First-principles data

r²SCAN+U+rVV10 gives Cl₁₂Fe₁₂HgO₁₃ (No. 2) a ρ of 3.51 g/cm3 and a decomposition energy (negative if stable) of 36 meV atom⁻¹. a hybrid's calculation of manganese's light (HSE06 ΔSCF on r²SCAN+U's structure, scaled to measurement) gives ZnF2 (I-42d) an E_em(Mn²⁺) of 2.18 eV. DFT-PBE gives the oxygen-bridged dimer H₃CO–Si(O)–O–Si–H on a surface strained by +1% a strain and crowding energy E_strain+crowding of 0.54 eV per dimer. DD-r²SCANH gives BeCa₂F₆ (No. 15) a theoretical band gap of 13.5 eV.